[GGA-PBEsol] cubic FeRuHfGe (F-43m): cell volume per atom = 14.0 Å³ per atom
[SevenNet-l3i5 (machine-learned potential)] orthorhombic Al2GaPdIr2Ti3 (Amm2): cell volume per atom = 15.3 Å³ per atom
[BLYP] Mg2PN3 (Cmc21): cell volume per atom = 11.2 Å³ per atom; vs observed: volume = 10.87 Å³/atom (diffraction)
[r²SCAN+SOC] trigonal LaCaNaBr6 (P3), biaxially strained by -2.25% in the (11-20) plane: cell volume per atom = 27.8 Å³ per atom
[r²SCAN] BaTaN3 (Cmcm): cell volume per atom = 17.8 Å³ per atom
[r²SCAN+D3(BJ)] rhombohedral GaBAs2 (R3m), P = 7.5 GPa: cell volume per atom = 16.7 Å³ per atom
[PET-MAD-S 1.6 (machine-learned potential)] NiAs-type scandium monotelluride, -1% uniaxial strain parallel to [1-100]: cell volume per atom = 25.6 Å³ per atom
[GGA-PBEsol] orthorhombic Al5Ta3 (Pmmm): cell volume per atom = 16.0 Å³ per atom